Calculated properties

Calculations on Li3PbGaTe4 (lithium lead gallium telluride) (P-43m, #215) with PW91 (remark: doubtful) yield an electron effective mass m* of 0.27 m_e. Calculations on YAlN2 (yttrium aluminum nitride) (P-4m2, #115) with r²SCAN yield an electron effective mass m* of 0.32 m_e. With LAK, we obtain for MgLi2Sn (Fm-3m) an electronic DOS in a window of about ±0.2 eV centered on the Fermi energy of 0.214 states/eV per atom and an average vF of 8.737 10⁵ m/s. Calculations on intermetallic IrCu5 (R-3m, #166) (under an applied pressure of 3 GPa) with PBEsol yield a volume of 12.7 Å3/atom. Calculations on intermetallic NiCu2Al (Cmmm, #65) with SevenNet-l3i5 (machine-learned potential) yield a volume of 12.2 Å3/atom. With r2SCAN+rVV10, we obtain for Mo3WSeTe7 (Pm, #6) (+2.4% biaxial strain parallel to (001), zero out-of-plane strain) an electronic DOS in a window of about ±0.4 eV centered on the Fermi energy of 0.320 states/eV per atom. With PET-OMAD-S (machine-learned potential), we obtain for TiSO5 (Pnma, #62) a volume of 13.7 Å3/atom. When TiSO5 (Pnma) is measured, the volume is 12.95 Å³/atom (298 K, diffraction). Calculations on P-gold monobromide with GLLB-SC yield an electron effective mass m* of 0.68 m_e. With EAM (force field), we obtain for intermetallic Ag2CuAl (P-6m2, #187) (under an applied pressure of 4 GPa) a volume of 15.3 Å3/atom. Calculations on rock salt tin(II) telluride (Fm-3m, #225) with PET-OMAD-S (machine-learned potential) yield a volume of 31.0 Å3/atom. In the lab, it shows a volume of 31.11 Å³/atom (diffraction). With B3LYP, we obtain for NaAuSe (P4/nmm) (on the lattice of NaAgSe) (remark: doubtful: the run may have ended in a false, metastable or unconverged electronic or spin state) a calculated band-gap energy of 0.00 eV. Calculations on ScYAl2O6 (scandium yttrium aluminum oxide) (R32, #155) (under an applied pressure of 6 GPa) with PET-MAD-S 1.6 (machine-learned potential) yield a volume of 9.5 Å3/atom. With PBEsol, we obtain for ordered Pt2Ge0.25Si0.75 (Pm, #6) (lattice parameters set to Ni8GeSi3 values) an average nearest-neighbor distance ⟨dNN⟩ of 2.283 Å and an average distance from the Pt site to its 13 nearest neighbors of 2.544 Å. Calculations on CdZn2O3 (cadmium zinc oxide) (Cm, #8) (-1% axial strain in the [010] direction) with HSE06@PBE yield a calculated min. direct gap of 1.726 eV. With LDA, we obtain for ordered BeSe0.75S0.25 (P-43m, #215) ((111) plane strained biaxially by -1%) (remark: doubtful) a frequency of the lowest Γ-point optical mode (negative values denote imaginary frequencies) of 140.1 1/cm. Calculations on rock salt indium monoselenide (Fm-3m, #225) with PBE+D3(BJ) yield a volume of 24.9 Å3/atom. With PBE, we obtain for ordered SnSe1.25S0.75 (Cm, #8) (+1% axial strain in the [100] direction) an electron effective mass m* of 0.37 m_e. With PBE, we obtain for Nb2S5 (niobium sulfide) (P2/m, #10) an electronic DOS in a window of about ±0.2 eV centered on the Fermi energy of 0.602 states/eV per atom. Calculations on Ag2CO3 (P21/m) (+2.4% shear strain between [100] and [010]) with PBE yield an average nearest-neighbor distance ⟨dNN⟩ of 1.604 Å, a shortest O–neighbor distance in the first coordination shell of 1.295 Å and a largest O–ligand distance in the first coordination shell of 1.313 Å. Calculations on InGa6ScN8 (P-42m) with PBE yield a crystallographic density Dx of 5.670 g cm⁻³, an average nearest-neighbor distance ⟨dNN⟩ of 2.003 Å, a unit cell dimension a of 4.660 Å, a unit cell dimension c of 9.309 Å and an average distance from the Sc site to its 4 nearest neighbors of 2.076 Å. Calculations on TlNaO (thallium sodium oxide) (P4/nmm, #129) with PBEsol yield a ΔHf of -0.63 eV per atom. With LDA, we obtain for TaVC (tantalum vanadium carbide) (P3m1, #156) an electronic DOS in a window of about ±0.2 eV centered on the Fermi energy of 0.420 states/eV per atom and an average vF of 2.534 10⁵ m/s. With PBE, we obtain for intermetallic ZrCuAl2 (P4/nmm, #129) a frequency of the lowest Γ-point optical mode (negative values denote imaginary frequencies) of 126.1 1/cm. With PBE, we obtain for InAl2P3 (indium aluminum phosphide) (Pmm2, #25) ((010) plane strained biaxially by -2.4%) (remark: without LO-TO splitting) an ω_max(Γ) of 446 1/cm.